Simulation summary

With SevenNet-0 (machine-learned potential), we obtain for tantalum dioxide chloride (TaO₂Cl) (P4/mmm, no. 123) a volume of 18.9 Å³ per atom.

In experiments on unstrained ZnTe (F-43m), the static permittivity is 10.1 (300 K). With DFT (PBE), we obtain for ZnTe (F-43m) (+1.5% biaxial strain in the (001) plane) (remark: doubtful) a static dielectric constant of 12.5.

Calculations on Mo₂WZrN₄ (P2/m, no. 10) (ε_biax = -1% in the (010) plane) with DFT (PBEsol) yield a longest distance from N to its first shell of neighbours of 2.241 Å and a strain normal to the (010) plane of 0.861 %.

With revTPSS, we obtain for a sheet of As (+3% uniaxial strain in its plane, at right angles to a shortest lattice vector, other dimensions held) an ionization potential of 4.62 eV.

With DFT (PBEsol), we obtain for alpha-germanium(II) telluride (R3m, no. 160) (ε_biax = -0.8% in the (101̄0) plane) a lowest optical phonon at the zone centre (negative if imaginary) of 65.62 cm⁻¹.

With MACE-MPA-0 (machine-learned potential), we obtain for ZrHf₂SiO₈ (C222, no. 21) a formation energy of -3.34 eV per atom.

Calculations on ScVCl8 (P2) with PBE+D3(BJ) yield a lowest optical phonon at the zone centre (negative if imaginary) of 39.11 cm⁻¹.

With DFT-LDA, we obtain for AuNaTe (P4/nmm, no. 129) a lowest optical phonon at the zone centre (negative if imaginary) of 14.16 cm⁻¹.

As measured, GdFeO3 (Pnma) has a formation enthalpy of -2.82 eV/atom (298.15 K, solid-state electrochemical cells and DSC). With PBE+U, we obtain for GdFeO3 (Pnma) a formation energy of -2.83 eV per atom.

With PET-OMat-S (machine-learned potential), we obtain for 3C-carborundum (remark: doubtful: it includes the strain energy of another functional's geometry) an energy relative to the P3m1 structure of -785.7 meV/atom.

Calculations on In₂AuCo (Cmmm, no. 65) (ε_biax = +2% in the (100) plane) with PET-OMat-S (machine-learned potential) yield a volume of 20.9 Å³ per atom.

With SevenNet-l3i5 (machine-learned potential), we obtain for KLaSn2O6 (P4/mmm) a volume of 13.8 Å³ per atom.

With HSE06@PBE, we obtain for Ge₅Si (P3̄m1, no. 164) a theoretical band gap of 0.85 eV.

With PET-MAD-S 1.6+D3(BJ) (machine-learned potential), we obtain for AlGa₂Sb₃ (Cm, no. 8) (ordered Cm structure) a formation energy of -0.21 eV per atom.

With MACE-MPA-0 (machine-learned potential), we obtain for NbFePb₂O₆ (P4/mmm, no. 123) (ε_biax = +1.6% in the (001) plane) an energy relative to the unstrained cell of 5.891 meV/atom and a mean in-plane stress, positive in tension of 4.297 GPa.

Calculations on marcasite-type RuSb2 (Pnnm) (+1% biaxial strain in the (001) plane) with DFT (PBEsol) yield a lowest optical phonon at the zone centre (negative if imaginary) of 87.19 cm⁻¹.

Calculations on PbSb2O6 (R3) with DFT (PBEsol) yield a lowest optical phonon at the zone centre (negative if imaginary) of 70.13 cm⁻¹.

Calculations on LaTiTaO6 (P312) with RPBE yield a theoretical smallest direct gap of 3.593 eV.

Calculations on HfTi3O8 (P2/m) (+1.2% biaxial strain in the (001) plane) with DFT (PBE) yield a theoretical smallest direct gap of 1.979 eV.

Calculations on Ge₂BiInTe₅ (R3m, no. 160) with rev-vdW-DF2 yield a formation energy of -0.16 eV per atom.

With HSE06 hybrid DFT, we obtain for Sc2PtPdBi2 (R3m) a theoretical band gap of 0.20 eV.

With DFT (PBEsol), we obtain for GeSc₂SeTe₃ (Imm2, no. 44) a formation energy of -0.89 eV per atom.

With r2SCAN meta-GGA, we obtain for Cr₂WNbN₂ (P4/nmm, no. 129) a volume of 10.8 Å³ per atom.

Calculations on SnGe5Si10 (P1) with DFT (PBEsol) yield a lattice constant a of 6.830 Å, a lattice constant b of 7.887 Å, a lattice constant c of 7.887 Å, a density of 3.647 g/cm³, a mean distance to the nearest neighbour of 2.380 Å and a shortest distance from Sn to its first shell of neighbours of 2.524 Å.

Measurements on LiInS2 (Pna21) find a highest zone-centre phonon of 400.4 cm⁻¹ (single crystal, polarized infrared reflectivity fit). Calculations on chalcopyrite LiInS2 (I-42d) with DFT (PBEsol) (remark: without LO-TO splitting) yield a highest zone-center phonon frequency of 400 cm⁻¹.

Experiment gives BiFeO3 (perovskite) a saturation moment per atom of 0.01 μB (in a saturating field, 5 K, weak ferromagnetism of canted antiferromagnet, epitaxial film, SQUID magnetometry). With RPBE, we obtain for rhombohedral BiFeO3 (R3c) (-4.5% biaxial strain in the (0001) plane) (remark: not the ground state) a net magnetic moment of 0.66 μB per atom.

Calculations on Mn₂RbKF₆ (Fm3̄m, no. 225) with DFT (PBE) yield a volume of 15.5 Å³ per atom.

With DFT (PBEsol), we obtain for Ca₃BaO₄ (C2/m, no. 12) a formation energy of -2.85 eV per atom.

Calculations on AlCuIr (F4̄3m, no. 216) with PET-OMat-S (machine-learned potential) yield a longitudinal speed of sound in a polycrystal of 4.003 km/s, a transverse speed of sound in a polycrystal of 0.557 km/s and an elastic Debye temperature of 76.32 K.

With DFT (PBE), we obtain for CoFeB₂ (P2₁/m, no. 11) (uniaxial strain ε = +1.5% along [010]) a volume of 7.9 Å³ per atom.

With revTPSS, we obtain for rock-salt yttrium monoarsenide a density of states within about 0.2 eV of the Fermi level of 0.112 states/eV per atom.

Calculations on Ni2AlAs (Pmn21) with MACE-MPA-0 (machine-learned potential) yield a formation energy of -0.40 eV per atom.